Computed values

At the OFR2 level, TiAgAl₂ [P4/mmm, tetragonal] shows an E_f of -0.3 eV/atom.
At the optPBE-vdW level, In3AlP2As2 [Amm2] (+1.5% uniaxial strain along [001]) shows an energy relative to the unstrained structure of 1.005 meV/atom and a uniaxial stress (tension positive) of 0.829 GPa.
According to r2SCANh, SrSnF₆ [P312, trigonal] (applied [11-20]–[1-100] shear of +5.4%) has a computed smallest direct gap of 7.698 eV.
According to MACE-MPA-0 (machine-learned potential), CdZn₃Se₃Te [Cm, monoclinic] (uniaxial strain ∥ [001]: -1.5%) has an energy relative to the unstrained structure of 0.919 meV/atom and a uniaxial stress (tension positive) of -0.717 GPa.
At the DFT-PBEsol level, Ba2Cu3S5 [Cmmm] (+3% biaxial strain in the (001) plane, other dimensions held) shows a near-Fermi-level density of states (DOS, window half-width ≈ 0.2 eV) of 0.394 states/eV per atom, an energy relative to the unstrained structure of 22.97 meV/atom and an average of the two in-plane principal stresses (tension taken as positive) of 4.909 GPa.
At the HSE06+D3(BJ) level, Po₃TeSe₈ [P2/m, monoclinic] (remark: doubtful: it includes the strain energy of another functional's geometry) shows a ΔH_mix relative to TeSe₂ (R-3m) and PoSe₂ (R-3m) of 2.428 meV/atom.
At the SG4 level, Lu₂C₃N₆ [R-3c, rhombohedral] (uniaxial strain ∥ [1-100]: +1.6%) shows a computed smallest direct gap of 4.095 eV.
At the PET-MAD-S 1.6+D3(BJ) (machine-learned potential) level, Fr₂AgAsCl₆ [Fm-3m, cubic] ((001) in-plane biaxial strain of +2.4%, no out-of-plane cell relaxation) shows an energy relative to the unstrained structure of 7.567 meV/atom and an average of the two in-plane principal stresses (tension taken as positive) of 1.685 GPa.
According to DFT-PBEsol, AlB2-type HfB₂ [P6/mmm, hexagonal] has an out-of-plane (c-axis) ρλ product of 23.95 10⁻¹⁶ Ω m².
At the SevenNet-0 (machine-learned potential) level, PtS [R3m, rhombohedral] (remark: without LO-TO splitting) shows a highest Γ-point phonon frequency of 413 cm⁻¹.
At the PET-MAD-S 1.6+D3(BJ) (machine-learned potential) level, Ta3Nb3As3Sb2P [C2] (-1.5% biaxial strain in the (001) plane) shows a lowest q = 0 optical phonon frequency ν_opt (minus sign if imaginary) of 84.38 cm⁻¹.
According to DFT-PBEsol, PbSi₃CGe₃ [Amm2, orthorhombic] (ε_biax = +0.75% in the (010) plane) has a near-Fermi-level density of states (DOS, window half-width ≈ 0.2 eV) of 0.276 states/eV per atom, an energy relative to the unstrained structure of 0.478 meV/atom and an average of the two in-plane principal stresses (tension taken as positive) of 0.516 GPa.
At the DFT-PBEsol level, SrSn₂As₂ [R-3m, rhombohedral] shows a mean atomic volume of 27 Å3/atom. In experiments on it, the volume is 27.27 Å³/atom (diffraction).
At the DFT (LDA) level, ZnTe [P6₄22, hexagonal] (uniaxial strain ∥ [0001]: +1.5%) shows a mean atomic volume of 25 Å3/atom. When unstrained ZnTe (F-43m) is measured, the volume is 28.22 Å³/atom (diffraction).
According to vdW-DF2, TaSi [Pnma, orthorhombic] has a near-Fermi-level density of states (DOS, window half-width ≈ 0.2 eV) of 0.606 states/eV per atom.
At the DFT-PBEsol level, rock-salt ZrN (uniaxial strain ∥ [001]: -1.2%) shows a product of resistivity and electron mean free path in the ab plane of 6.605 10⁻¹⁶ Ω m², an out-of-plane (c-axis) ρλ product of 6.564 10⁻¹⁶ Ω m², an energy relative to the unstrained structure of 3.122 meV/atom and a uniaxial stress (tension positive) of -7.200 GPa.